## orthorhombic YOsIr (space group Amm2)
DFT-r2SCAN results
cell volume per atom: 17.9 Å³ per atom

## tetragonal WNi13Pd2Al4 (space group P4/m)
DFT-r2SCAN results
shear modulus: 96 GPa
modulus of elasticity: 250 GPa

## tetragonal Hg2ZnMnTe4 (space group I-42m), face: (0 0 1)
r2SCAN+rVV10 results
proportion of the equilibrium crystal habit covered by {001} faces: 19 %

## rhombohedral CoPt3 (space group R-3m)
DFT-r2SCAN results
cell volume per atom: 14.4 Å³ per atom
measured: CoPt3 (Pm-3m): volume 14.06 Å³/atom (diffraction)

## Nd5NiBi2 (space group Pbam), (110) surface
DFT-r2SCAN results
surface energy γ: 0.85 J/m^2

## orthorhombic Lu3TaO7 (space group C222_1)
r2SCANh results
calculated band gap: 4.79 eV

## Li12Mo6O23Se (space group P1)
G0W0@r2SCAN results
calculated minimum direct gap minus fundamental gap from G0W0, excluding exciton binding: 0.04 eV

## triclinic Ca4TiN4 (space group P-1)
DFT-r2SCAN results
formation energy: -1.36 eV atom⁻¹